Simulation summary

1. TaO2(ClO2) (C2/m): r²SCAN, of the electrons alone, at long wavelengths birefringence Δn 0.519, refraction index 2.012
2. AuBa2Li6 (P4mm, tetragonal), compare: mixture: PBEsol against the same mixture formation energy with respect to competing phases (PBEsol) 35 meV atom⁻¹
3. NbO2F (P-6m2): DFT (PBEsol) electronic dielectric constant 4.23, lowest Γ-point optical vibrational wavenumber 38 1/cm, max. Gamma-point phonon frequency (incl. LO/TO splitting) 952 1/cm, max. principal BEC of Nb 10.17 e, highest principal index of refraction 2.38
4. NaSbSr (Pnma, orthorhombic): HSE06+D3 theoretical lowest direct bandgap 1.62 eV, density 4.35 g cm⁻³, E_hull (compound itself excluded from the hull) 8 meV atom⁻¹
5. GeIn2Ni3 (P-6m2, hexagonal): r2SCAN meta-GGA atomic volume 16 Å3/atom
6. BiO6Th2Y2 (I4/mmm, tetragonal): r2SCAN meta-GGA transparency bandwidth above the lowest plasmon energy 1.00 eV, width of the hyperbolic energy window 1.47 eV, CIELAB chroma C*ab 17, CIELAB lightness 38, CIE a* 1, b* color value (+ yellow, − blue) -17
7. LaLu5Rh2Ru2 (P4/mmm, tetragonal): r2SCAN meta-GGA density 11.05 g cm⁻³, E_hull (compound itself excluded from the hull) 24 meV atom⁻¹, cohesive energy 5.54 eV per atom, density of states at the Fermi energy 0.60 per eV per atom
8. ScF3 (P4/mbm): r2SCAN meta-GGA formation energy from the elements -4.3 eV per atom [experimental value: ScF3 (Pm-3m): formation enthalpy -396 kcal/mol (298 K)]
9. LiInS2 (P-4m2): HSE06+D3 atomic volume 21 Å3/atom [experimental value: LiInS2 (Pna21): volume 22.43 Å³/atom (diffraction)]
10. L10 CdPd: phonons alone in PBEsol, at 300 K electron MFP at 300 K 38.4 nm
11. AuCsO2 (Cmcm, orthorhombic): HSE06 hybrid DFT theoretical band gap 3.4 eV
12. beta-gallium oxide hydroxide (Pmn21, orthorhombic): r2SCAN meta-GGA density 5.41 g cm⁻³, E_hull (compound itself excluded from the hull) 14 meV atom⁻¹, cohesive energy 4.42 eV per atom [experimental value: GaO(OH) (orthorhombic, Pnma): density 5.23 g/cm³ (298 K)]
13. GeHfTe (P4/nmm, tetragonal): r²SCAN+rVV10 formation energy from the elements -0.8 eV per atom
14. BiSbF6 (Pm): r²SCAN+rVV10 atomic volume 14 Å3/atom
15. Br2CaH2Sr (P4mm, tetragonal): r2SCAN meta-GGA formation energy from the elements -1.6 eV per atom
16. Cu2KS2 (P-3m1, trigonal): r²SCAN+rVV10 net magnetic moment μ 0.0 Bohr magnetons per atom